K2Ba2GaGe2 [Pmmn]; DFT-r2SCAN; V/N: 40.6 Å³/atom
Pt₂LaB [P6₂22]; DFT-r2SCAN; V/N: 17.7 Å³/atom; vs experimental value: volume 17.38 Å³/atom (diffraction)
Y₇B [Pmma]; DFT-r2SCAN; ΔE_f: -0.10 eV per atom
Fe₁₁Nb₆Zr₂ [P-6m2], (10-13) surface plane; DFT-r2SCAN; surface formation energy: 2.62 J/m2
Pd₄Hf₃P₄ [Pm], (001) surface plane; DFT-r2SCAN; surface formation energy: 1.53 J/m2
Ga₃CsTe₈Cl₁₂ [P1], no spin; r2SCAN+rVV10; crystal density: 3.82 g cm⁻³; atomisation energy per atom: 2.89 eV per atom
B₆Sb [R-3m], (10-11) surface plane; r2SCAN+rVV10; surface formation energy: 1.77 J/m2
HfGe₃ [Pmma]; DFT-r2SCAN; crystal density: 8.67 g cm⁻³; energy above the convex hull of competing phases: 34 meV atom⁻¹; atomisation energy per atom: 4.83 eV per atom; DOS at the Fermi level: 0.21 per eV per atom
CuFeO₂ (copper(I) ferrite) [P4₁2₁2]; r2SCAN+U; shear elastic modulus: 18 GPa; modulus of elasticity in tension: 51 GPa
MgB₂O₄ (magnesium metaborate) [P2₁/c], (012) surface plane; DFT-r2SCAN; surface formation energy: 1.18 J/m2
SnCa₂S₄ [C2/m]; r2SCAN+rVV10; V/N: 24.0 Å³/atom
TaScF₈ [P2₁]; r2SCAN+rVV10; calculated band gap: 5.58 eV
AlFe₂Li [I4/mmm]; DFT-r2SCAN; bulk modulus K: 103 GPa
CaZrO [P3m1]; DFT-r2SCAN; crystal density: 4.61 g cm⁻³; energy above the convex hull of competing phases: 177 meV atom⁻¹; atomisation energy per atom: 5.51 eV per atom; DOS at the Fermi level: 0.27 per eV per atom
Sn₂In₂BaAs₂ [R-3m]; r2SCAN+rVV10; V/N: 31.3 Å³/atom
defect chalcopyrite HgGa2S4 [I-4], reaction: uptake_O2; the RPA on a reaction (on r2SCAN's orbitals); RPA energy released on O₂ uptake: 4.21 eV per molecule
Ti₂In₂O₇ [C2/m]; DFT-r2SCAN; V/N: 13.7 Å³/atom
MoSc₃N₄ [C2]; DFT-r2SCAN; maximum local magnetic moment: 0.94 μB; magnetisation μ_0M: 0.00 T
NiFeP [P-62m]; DFT-r2SCAN; first-step sulfur uptake by weight of starting material: 11.0 %
RuZrP₂ [C2/m]; r2SCAN+rVV10; calculated band gap: 0.00 eV
SrMg3In [Pnma]; DFT-r2SCAN; ΔE_f: -0.19 eV per atom
CaC2 [P2], (10-1) surface; DFT-r2SCAN; valence band maximum below the vacuum level: 2.27 eV
Li₇O₃ [P-3m1]; DFT-r2SCAN; crystal density: 1.68 g cm⁻³; energy above the convex hull of competing phases: 15 meV atom⁻¹; atomisation energy per atom: 3.73 eV per atom; DOS at the Fermi level: 0.05 per eV per atom
La2CuTiO6 [C2/c]; DFT-HSE06; ΔE_f: -2.90 eV per atom